Calculated properties

Cd3Zn3Se5Te (P3m1), I substituting for Se (site 2 of 5), 1 in 15 by r2SCAN meta-GGA -> substitution energy 1.5 eV
intermetallic Hf3RuPd2 (P4/mmm, tetragonal) by DFT (PBEsol) -> energy of formation -0.7 eV/atom
CuZn2GaTe4 (copper zinc gallium telluride) (I-42m, tetragonal) by r2SCAN meta-GGA -> lattice constant a 6.073 Å, lattice constant c 12.12 Å
CsRbTl2I4 (cesium rubidium thallium iodide) (P2/m, monoclinic), Sr_Cs, 1 in 4 by DFT (PBEsol) (remark: doubtful) -> net spin moment of the cell 0.497 μB, largest spin moment on one atom 0.081 μB
Ge3SiC (C2/m, monoclinic) by r2SCAN meta-GGA -> lattice constant a 11.98 Å, lattice constant b 3.682 Å, lattice constant c 9.076 Å
calcium peroxide (CaO2) (Pa-3, cubic) by HSE06 hybrid DFT -> volume 13 Å³/atom
BaAgF5 (barium silver fluoride) (P-1, triclinic), Cl_F (site 2 of 5), 1 in 20 by r2SCAN+D3(BJ)-ATM -> theoretical widest gap near the Fermi level 4.785 eV, theoretical gap between filled and empty levels 1.556 eV
NiAu3 (P4/mmm), (110) surface, 8.2 Å film by r2SCAN meta-GGA -> work function 5.1 eV
K2TeBr4 (I4/mmm, tetragonal) by r2SCAN meta-GGA -> mean electron mass 0.60 m_e
V2MnSn3Si3 (vanadium manganese tin silicide) (C2, monoclinic) by BEEF-vdW -> theoretical band gap 0.0 eV
SrAg2GaSi, (100) film, about 9 Å thick (on the ordered crystal's own axes), with Au for the outermost Ag by r2SCAN meta-GGA -> work function 3.5 eV
intermetallic WRu5 (P-62m, hexagonal), (10-10) slab, 8.2 Å film by HSE12s -> theoretical band gap 0.0 eV
intermetallic Cs3RbAg2Bi2 (Pm, monoclinic), neutral Ar_i, 32-atom cell by r2SCAN meta-GGA -> largest shift of a host atom 1.208 Å
NbNi8 (I4/mmm), (100) surface, 11.2 Å film by DFT (PBEsol) -> mean distance to the nearest neighbour 2.432 Å, distance between the film's outermost nuclei 9.882 Å, shortest distance between two atoms 2.344 Å
HAlSO5 (C2/c, monoclinic) by r2SCAN meta-GGA -> lattice constant a 7.116 Å, lattice constant b 7.056 Å, lattice constant c 7.016 Å; vs measured: a = 7.111, b = 7.031, c = 7.009 Å (single crystal, single-crystal X-ray diffraction, on the paper's own axes)
YScAsTe (R3m), (11-20) surface, 8.0 Å film by r2SCAN meta-GGA -> theoretical band gap 0.0 eV
TiVO4 (titanium vanadium oxide) (Pmc2_1, orthorhombic) by DFT (PBEsol) -> net moment 0.2 μB/atom
YAlSi (yttrium aluminum silicide) (P31m, trigonal) by r2SCAN meta-GGA -> density of states within about 0.4 eV of the Fermi level 0.376 states/eV per atom
Ga3B2NP4 (R3m, rhombohedral), (11-20) slab, 5.2 Å film by MACE-MPA-0 (machine-learned potential) -> surface energy 0.6 J/m2
intermetallic Fe5PtPd2Ni2 (P4mm, tetragonal), Pb_Pd (site 1 of 2), 12.5% Pb by r2SCAN meta-GGA -> lattice constant a 2.664 Å, lattice constant c 18.33 Å, mean distance from the doped site to its 12 nearest neighbours 2.772 Å, change in volume per atom 1.708 %
intermetallic TaCuZn2 (P4mm, tetragonal), (110) slab, 5.9 Å film by mBEEF (remark: doubtful: it includes the strain energy of another functional's geometry) -> surface energy 1.8 J/m2
intermetallic Sc2AgGa (Fm-3m, cubic), neutral C_i, 32-atom cell, from the pure elements by r2SCAN meta-GGA -> defect formation energy 0.3 eV
TiMoCoAl (F-43m), Nb substituting for Ti, 12.5% Nb by TASK -> density of states within about 0.4 eV of the Fermi level 0.458 states/eV per atom, spin polarisation near the Fermi level 27.94 %, net spin moment of the cell 31.76 μB, largest spin moment on one atom 1.812 μB
Zr3SSe3Te2 (P3m1, trigonal), P_Te (site 1 of 2), 1 in 8 by HSE06+D3(BJ) -> substitution energy 1.2 eV